hybrid DFT (HSE06) run on Ba2GaNbO6 in Fm-3m, no. 225 (remark: without LO-TO splitting) finished: ω_max(Γ) = 790 1/cm
SevenNet-0 (machine-learned potential) run on Hg3Cd2Se5 in R3m, no. 160 finished: formation energy = -0.38 eV atom⁻¹
WC run on Cs2AgAuTiS4 in C222, no. 21, at 1 gigapascals finished: theoretical direct band gap = 1.833 eV
rVV10 run on 2Ha-TaSe2, ε_[1-100] = -0.8%, uniaxial (remark: without LO-TO splitting) finished: ω_max(Γ) = 251 1/cm
TASK run on Li5HF4 in R-3m, no. 166 finished: theoretical bandgap energy = 7.64 eV
AFQMC run on SnS in P2_1/m, no. 11 finished: cohesion energy = 3.741 eV atom⁻¹ [expt.: SnS (Pnma): cohesive energy 682 kJ/mol (heats of formation)]
DFT (PBEsol) run on LiThNSe in R-3m, no. 166, shear strain of +6.75% between the [11-20] and [1-100] directions finished: E(ε) − E(0) = 11.37 meV/atom, shear stress component = 2.893 GPa
rVV10 run on VWS3Se in P3m1, no. 156, at the lattice parameters of TaWS3Se (remark: without LO-TO splitting) finished: ω_max(Γ) = 392 1/cm
DFT (r2SCAN) run on hexagonal MnCoGe in P63/mmc finished: net spin moment = 1.44 μB/atom [expt.: saturation moment per atom 0.9267 μB (hexagonal Ni2In-type, literature measurement)]
hybrid DFT (HSE06) run on Au3AgCu2 in P4/mmm finished: average volume per atom = 15.7 A^3/atom
hybrid DFT (HSE06) run on Pd2AlGa in P4/mmm, no. 123 finished: density of states N(E) averaged over approximately EF ± 0.2 eV = 0.256 states/eV per atom, Fermi velocity averaged over the Fermi surface = 11.48 10⁵ m/s, modulus of rigidity (Hill average) = 45.59 GPa, Hill Young's modulus EH = 125.1 GPa, C11 = 241.7 GPa, C12 = 97.56 GPa
hybrid DFT (HSE06) run on Cs3NbSe3Te in R3m, no. 160 finished: formation energy = -1.20 eV atom⁻¹